* BaH2 [Pnma, No. 62]: PBEsol Θ_D (elastic) 249.1 K
* ordered Mg0.5Hg0.5Te [P3m1, No. 156], at 4 GPa: HSEsol computed band gap E_g 1.2 eV
* In2O3 [P63/mmc, No. 194]: PBEsol computed band gap E_g 0.6 eV; vs expt.: In2O3 (Ia-3): optical gap 3.75 eV (undoped)
* ordered Mg0.75Cd0.25O [Pmm2, No. 25]: TASK hole effective mass (harmonic mean over directions) 1.008 mₑ
* TiMo2Al2 [P4/mbm, No. 127]: HSEsol+SOC V/N 15 Å^3/atom
* ZnMoN2 [P63mc]: HSE06 computed band gap E_g 0.5 eV
* ScPtAu [I4mm, No. 107]: PBEsol bulk modulus B 153 GPa
* W2Si3C5 [R3m, No. 160]: r²SCAN (remark: without LO-TO splitting) highest optical phonon frequency at Γ 854 cm⁻¹
* ordered Ge0.5Si0.5S2 [I-4, No. 82]: PET-OMat-S (machine-learned potential) (remark: without LO-TO splitting) highest optical phonon frequency at Γ 508 cm⁻¹
* Ge2SnTeS3 [Cm, No. 8]: r²SCAN (remark: doubtful: it relaxed to a cell whose proportions differ from the given one's by over 8%) bulk modulus B 25 GPa
* Sc2GaAl2N5 [R3m, No. 160]: r2SCAN+D3(BJ) V/N 10 Å^3/atom
* MnHgCl2 [C2/m, No. 12], +0.8% biaxial strain in the (010) plane: PBEsol ε_zz (z normal to the (010) plane) -0.253 %
* Fr2TlScCl6 [Fm-3m, No. 225]: HSE06 computed band gap E_g 4.9 eV
* ZrAgGa2 [P4/mmm, No. 123]: MACE-MPA-0 (machine-learned potential) bulk modulus B 99 GPa
* MoVIr2 [P4/mmm, No. 123]: PBEsol bulk resistivity at room temperature 16 μΩ-cm
* Cu2SiS2Se [Imm2, No. 44]: PBEsol computed band gap E_g 0.3 eV
* BiIn3Se6 [Pm, No. 6]: r2SCAN+D3(BJ) lowest zone-center optical phonon frequency (negative if imaginary) 27.97 cm⁻¹
* Rb2CaThSe4 [P2/m]: r²SCAN average bond length from Rb to its 6 closest atoms 3.469 Å
* TiSn2S6 [P-31m, No. 162]: HSE06+D3(BJ) second-order elastic constant C33 43.09 GPa, second-order elastic constant C44 13.72 GPa, Poisson's ratio (Hill) 0.245
* YCoAl5 [P4/mmm, No. 123], on the lattice of ScCoAl5: r²SCAN bulk resistivity at room temperature 9 μΩ-cm
* MgWS4 [P2/c], -4.5% biaxial strain in the (100) plane, other dimensions held: PBEsol E_strain 46.67 meV/atom, mean in-plane stress σ_∥ (positive = tensile) -9.157 GPa
* Ga3AlAs2Sb2 [R3m, No. 160], +2% uniaxial strain along [1-100]: Hartree-Fock computed band gap E_g 5.4 eV
* ordered Ga0.4Al0.6N [R3m, No. 160], at 4 GPa: HSE06 computed band gap E_g 4.3 eV; vs expt.: Ga0.4Al0.6N (alloy, wurtzite, P63mc): band gap 4.72 eV (film, 295 K, optical transmission)
* TiNi2Cu [P4/mmm, No. 123]: r²SCAN D(E) averaged from about 0.2 eV below to about 0.2 eV above E_F 0.353 states/eV per atom, average band velocity magnitude at E_F 4.670 10⁵ m/s, direction-averaged Drude plasma frequency 4.243 eV, intraband plasma frequency ω_p (E ∥ ab) 4.782 eV, c-axis Drude plasma frequency 2.876 eV, bulk resistivity × MFP, directional mean 13.74 10⁻¹⁶ Ω m²